At the r2SCAN meta-GGA level, Mg2Zn2S3Se (P1) (P1 order with 67% unlike pairs) shows a ΔE relative to the Cm ordered structure (58% unlike pairs) of 11.22 meV atom⁻¹.
At the rVV10 level, a sheet of Fe2AsI (+1% uniaxial strain in its plane, at right angles to a shortest lattice vector, other dimensions held) shows a density of electronic states g(E) within roughly 0.2 eV on either side of the Fermi level of 0.665 states/eV per atom, a spin polarization near E_F of 1.06 % and a highest spin magnetic moment among all atomic sites of 2.450 Bohr magnetons.
At the PBE+U level, a sheet of FeCrO4 (-1.5% uniaxial strain in its plane, at right angles to a shortest lattice vector) shows a net magnetic moment μ of 1.00 μB/atom.
According to CHGNet 0.3.0 (machine-learned potential), Cr (Im-3m) has a V/N of 11.7 Å^3/atom. Experiment gives it a volume of 11.99 Å³/atom (diffraction).
According to DFT (PBE), ordered Zn0.5Hg0.5S (P-4m2) (+1.5% uniaxial strain along [100], other dimensions held) has a minimum optical phonon frequency ω_min at the Γ point (imaginary modes negative) of 36.83 1/cm.
According to DFT (PBE), PbPt3S4 (Pmmm) (remark: doubtful: it includes the strain energy of another functional's geometry) has a formation energy from the elements of -0.28 eV atom⁻¹.
According to SevenNet-l3i5+D3(BJ) (machine-learned potential), CuGaBr4 (C2/m) (-0.5% uniaxial strain along [010]) has an E(ε) − E(0) of 0.074 meV atom⁻¹ and a stress along the uniaxial loading direction (positive for tension) of -0.224 GPa.
According to DFT (PBE), GeTi2O6 (C222) has a ρ of 2.519 g cm⁻³, a mean nearest-neighbor separation of 1.791 angstrom, a lattice constant a of 5.708 angstrom, a b-axis length of 9.793 angstrom, a lattice parameter c of 6.235 angstrom and an average distance from the Ti site to its 4 nearest neighbors of 1.818 angstrom.
At the DFT-LDA level, ordered Sn0.25Si0.75O2 (P3m1) shows a ρ of 2.381 g cm⁻³, a mean nearest-neighbor separation of 1.626 angstrom, a lattice constant a of 5.411 angstrom, a lattice parameter c of 9.104 angstrom and an average distance from the Sn site to its 4 nearest neighbors of 1.871 angstrom.
According to rigid-ion Morse (force field), ordered Ba0.5Sr0.5TiO3 (Cm) (+1.5% biaxial strain in the (001) plane) (remark: doubtful) has an E(ε) − E(0) of 3.858 meV atom⁻¹ and an average in-plane stress (σ_xx + σ_yy)/2 (tensile > 0) of 3.238 GPa.
At the DFT (PBE) level, Sr2AlVO6 (P4/mmm) shows a density of electronic states g(E) within roughly 0.2 eV on either side of the Fermi level of 0.085 states/eV per atom.
At the r2SCAN meta-GGA level, CoPdNiSi6 (Imm2) (+0.8% uniaxial strain along [010]) shows a maximum distance from Ni to its first-shell neighbors of 2.353 angstrom and a ⟨ε_⊥⟩ of -0.318 %.
According to DFT (PBE), 4H-SiC (-3% biaxial strain in the (0001) plane) has a static dielectric constant κ of 10.3. Measurements on unstrained SiC (4H, P63mc) find a static permittivity of 9.76.
According to PBE+D3(BJ), Pb5C4Ge (R3m) (at 6 GPa) has a density of electronic states g(E) within roughly 0.2 eV on either side of the Fermi level of 0.193 states/eV per atom.
At the r2SCAN meta-GGA level, Hf2ZrVO8 (Cmmm) (-1.2% biaxial strain in the (001) plane) shows a lattice constant a of 6.607 angstrom, a b-axis length of 6.646 angstrom, a lattice parameter c of 6.386 angstrom, a ρ of 7.427 g cm⁻³, a mean nearest-neighbor separation of 1.989 angstrom and a smallest first-neighbour distance of zirconium of 2.045 angstrom.
According to PBE+D3(BJ), ordered Mg0.375Zn0.625O (P3m1) (P3m1 order with 25% unlike pairs) has a calculated minimum direct band gap of 1.345 eV.